Computed values

We ran GGA-PBEsol on AlGaSb2O8 (space group P2) (-0.5% biaxial strain in the (001) plane) and found that its total (electronic + ionic) dielectric constant is 12. We ran GGA-PBEsol on BaZnSbH (space group P3m1) (remark: doubtful) and found that its total (electronic + ionic) dielectric constant is 17. When KRhS<sub>2</sub> (space group P-3m1) is calculated with GGA-PBEsol (remark: doubtful), the total (electronic + ionic) dielectric constant is 12. We ran r²SCAN on KLaSSe (space group R3m) and found that its total (electronic + ionic) dielectric constant is 12. When K<sub>2</sub>NaLiZn<sub>2</sub>S<sub>4</sub> (space group C222) is calculated with r²SCAN, the total (electronic + ionic) dielectric constant is 12. When CaMgPd<sub>2</sub>O<sub>6</sub> (space group Amm2) is calculated with GGA-PBEsol (remark: doubtful), the total (electronic + ionic) dielectric constant is 19. We ran GGA-PBEsol on Cs2Ac2SeS3 (space group Pm) (+1.6% uniaxial strain along [100], other dimensions held) and found that its total (electronic + ionic) dielectric constant is 13. We ran r2SCAN+D4 on 9R-barium metasilicate and found that its total (electronic + ionic) dielectric constant is 20. In experiments on BaSiO3 (P212121), the static permittivity is 11.1 (polycrystal, 92.4% dense, Hakki-Coleman resonator). We ran GGA-PBEsol on Cs2Rb2I3Br (space group Cm) and found that its total (electronic + ionic) dielectric constant is 6. When CsAuCl<sub>6</sub> (space group R-3) is calculated with r2SCAN+D3(BJ)-ATM, the total (electronic + ionic) dielectric constant is 6. We ran GGA-PBEsol on CaCdF4 (space group I41/amd) (on the lattice of CaZnF4) and found that its total (electronic + ionic) dielectric constant is 8. We ran GGA-PBEsol on InGa<sub>3</sub>P<sub>4</sub> (space group Pmm2) (remark: doubtful) and found that its total (electronic + ionic) dielectric constant is 13. When SrCdOTe (space group P6<sub>3</sub>mc) (lattice parameters set to SrZnOTe values) is calculated with r²SCAN, the total (electronic + ionic) dielectric constant is 10. We ran GGA-PBEsol on AlSiP (space group Cm) (remark: doubtful) and found that its total (electronic + ionic) dielectric constant is 12. We ran GGA-PBEsol on LuAlO<sub>3</sub> (LuAP) (space group P2<sub>1</sub>/m) and found that its total (electronic + ionic) dielectric constant is 9. Measurements on LuAlO3 (hexagonal) find a static permittivity of 10 (film, accumulation capacitance). When Na<sub>3</sub>Br<sub>2</sub>Cl (space group Cmcm) is calculated with GGA-PBEsol, the total (electronic + ionic) dielectric constant is 7. When Mg<sub>2</sub>RuH<sub>6</sub> (space group Fm-3m) is calculated with r²SCAN, the total (electronic + ionic) dielectric constant is 17. When NaScOsH6 (space group F-43m) is calculated with r²SCAN, the total (electronic + ionic) dielectric constant is 16. We ran GGA-PBEsol on KTlSr<sub>2</sub>Br<sub>6</sub> (space group R3) and found that its total (electronic + ionic) dielectric constant is 7. When Ca<sub>5</sub>MgSe<sub>6</sub> (space group Cm) is calculated with r²SCAN, the total (electronic + ionic) dielectric constant is 6. When Li<sub>2</sub>SrSe<sub>2</sub> (space group P-3m1) is calculated with GGA-PBEsol, the total (electronic + ionic) dielectric constant is 9. We ran GGA-PBEsol on As<sub>2</sub>SiO<sub>5</sub> (space group Cmc2<sub>1</sub>) and found that its total (electronic + ionic) dielectric constant is 9. We ran r2SCAN+D3(BJ)-ATM on Ag2InF5 (space group Immm) and found that its total (electronic + ionic) dielectric constant is 9. When GaAlBP<sub>3</sub> (space group C222<sub>1</sub>) is calculated with GGA-PBEsol, the total (electronic + ionic) dielectric constant is 12. When LiLa<sub>2</sub>AuO<sub>2</sub>Te<sub>2</sub> (space group P-4m2) ((001) plane strained biaxially by +1.5%) is calculated with GGA-PBEsol (remark: doubtful), the total (electronic + ionic) dielectric constant is 22. We ran GGA-PBEsol on Rb<sub>2</sub>CdF<sub>2</sub>Cl<sub>2</sub> (space group I4/mmm) and found that its total (electronic + ionic) dielectric constant is 7. When ZnAlPTe (space group R3m) is calculated with GGA-PBEsol (remark: doubtful), the total (electronic + ionic) dielectric constant is 11. When CaAgPO4 (space group I-4) is calculated with r2SCAN+D3(BJ), the total (electronic + ionic) dielectric constant is 7. We ran r²SCAN on Ba<sub>2</sub>LaNbO<sub>6</sub> (space group I4/m) and found that its total (electronic + ionic) dielectric constant is 52. In experiments on Ba2LaNbO6 (C2/m), the static permittivity is 45 (Hakki-Coleman resonator). When RbLi₂AsBr₆ (space group R3̄) (in the RbLi₂SbBr₆ lattice) is calculated with r²SCAN, the total (electronic + ionic) dielectric constant is 15. When CsRb<sub>4</sub>AgO<sub>2</sub>Te (space group P4/mmm) is calculated with GAM (remark: doubtful), the total (electronic + ionic) dielectric constant is 8. We ran r²SCAN on Li2PtO3 (space group C2/m) (+2.25% uniaxial strain along [100]) and found that its total (electronic + ionic) dielectric constant is 22.